At the DFT (PBEsol) level, Al4PAs3 in Amm2 (+2.25% biaxial strain in the (001) plane) shows a calculated direct band gap of 1.061 eV. At the DFT (PBEsol) level, trigonal InGa₃Al₂N₆ in P3m1, No. 156 shows a calculated direct band gap of 1.020 eV. At the DFT (r2SCAN) level, trigonal Y₂Sc₃GaN₆ in P3m1, No. 156 shows a calculated direct band gap of 1.483 eV. At the HSE06@PBE level, orthorhombic NaAlAsI in Fmmm, No. 69 shows a calculated direct band gap of 2.085 eV. According to DFT (PBEsol), trigonal ordered Ga₀.₇₅Al₀.₂₅N in P3m1, No. 156 has a calculated direct band gap of 2.298 eV. In the lab, Ga0.75Al0.25N (alloy, P63mc) shows a band gap of 3.95 eV (film, 106 nm, 300 K, spectroscopic ellipsometry). At the hybrid DFT (HSE06) level, triclinic Tl₂SiSe₃ in P1̄, No. 2 shows a calculated direct band gap of 2.208 eV. According to hybrid DFT (HSE06), rhombohedral LaFeO₃ in R3̄c, No. 167 has a calculated direct band gap of 3.451 eV and a maximum spin magnetic moment on a single atom of 4.099 Bohr magnetons. Measurements on LaFeO3 (orthorhombic perovskite, Pnma) find an ordered moment of 4.6 μB (for Fe). At the HSE06@PBE level, orthorhombic SrBaZr₂O₆ in Pmm2, No. 25 shows a calculated direct band gap of 5.446 eV.